Ba2RuInO6 in Fm-3m, biaxially strained by +1% in the (111) plane
functional: HSE
remark: not the ground state
largest local spin magnetic moment μ_spin: 1.835 μ_B
elastic strain energy: 2.497 meV atom⁻¹
half-trace of the in-plane stress tensor (compression negative): 2.881 GPa

rhombohedral bismuth ferrite, biaxially strained by -3% in the (0001) plane
functional: LDA+U
largest local spin magnetic moment μ_spin: 4.082 μ_B
experiment: BiFeO3 (R3c): ordered moment = 3.9 μB (for Fe, give or take 0.2, including the spin that spreads onto neighbouring oxygen, at 5 K, by inelastic neutron scattering, on a single crystal)

AgMnInTe3 in P1
functional: r²SCAN+rVV10
largest local spin magnetic moment μ_spin: 4.460 μ_B

manganese hexafluorotitanate in Fm-3m, -1% axial strain in the [111] direction
functional: DD-RSH-CAM
largest local spin magnetic moment μ_spin: 4.567 μ_B

AgCuMnSiTe4 in I-4
functional: r²SCAN
largest local spin magnetic moment μ_spin: 4.516 μ_B

CeOBr in P4/nmm
functional: PBEsol+SOC
largest local spin magnetic moment μ_spin: 0.887 μ_B
maximum on-site orbital magnetic moment (absolute value): 1.134 μ_B

CsVSSe2 in P-1
functional: HSE
largest local spin magnetic moment μ_spin: 1.153 μ_B

WNi4 in R-3m
functional: r²SCAN+SOC
largest local spin magnetic moment μ_spin: 0.751 μ_B
maximum on-site orbital magnetic moment (absolute value): 0.052 μ_B

CdHgMn2Te4 in P3m1
functional: DFT-LDA
remark: not the ground state
largest local spin magnetic moment μ_spin: 4.758 μ_B

MgRhF6 in R-3
functional: r²SCAN
largest local spin magnetic moment μ_spin: 0.636 μ_B

BaSrLaRuO6 in R3, +3% axial strain in the [11-20] direction
functional: SCAN0
remark: not the ground state
largest local spin magnetic moment μ_spin: 2.245 μ_B

Ba3NiO4 in R-3c
functional: PBEsol+SOC
largest local spin magnetic moment μ_spin: 1.249 μ_B
maximum on-site orbital magnetic moment (absolute value): 0.111 μ_B

orthorhombic gadolinium scandate, -2% axial strain in the [001] direction
functional: BEEF-vdW
largest local spin magnetic moment μ_spin: 6.759 μ_B

Li2CrOCl5 in Cm
functional: vdW-DF-cx
largest local spin magnetic moment μ_spin: 1.025 μ_B

CaFeS2O8 in C2/m
functional: AM05+U+SOC
largest local spin magnetic moment μ_spin: 3.770 μ_B
maximum on-site orbital magnetic moment (absolute value): 0.127 μ_B

Ba3CaFeRuO9 in P3m1
functional: v2-sregTM
largest local spin magnetic moment μ_spin: 2.233 μ_B

FeF4 in Cmmm, +1.5% uniaxial strain along [100]
functional: MS0
remark: not the ground state
largest local spin magnetic moment μ_spin: 3.293 μ_B

beta-Co2As2O7 in C2/m, at 10 GPa
functional: GGA-PBEsol
largest local spin magnetic moment μ_spin: 2.500 μ_B

CdMoF6 in R-3, using the ZnMoF6 cell parameters
functional: BEEF-vdW
largest local spin magnetic moment μ_spin: 1.707 μ_B

CdMn2SnO6 in R3
functional: r²SCAN
largest local spin magnetic moment μ_spin: 4.128 μ_B

Sr2Mn2OS2F2 in I4/mmm
functional: r²SCAN
largest local spin magnetic moment μ_spin: 4.106 μ_B

MnBi2O6 in P-31m
functional: HSE
remark: not the ground state
largest local spin magnetic moment μ_spin: 4.513 μ_B

MoVS2Se2 in P3m1, at p = 4 GPa
functional: HSE06+D3(BJ)
largest local spin magnetic moment μ_spin: 1.022 μ_B

RbCeS2 in R-3m
functional: optB86b-vdW
largest local spin magnetic moment μ_spin: 0.955 μ_B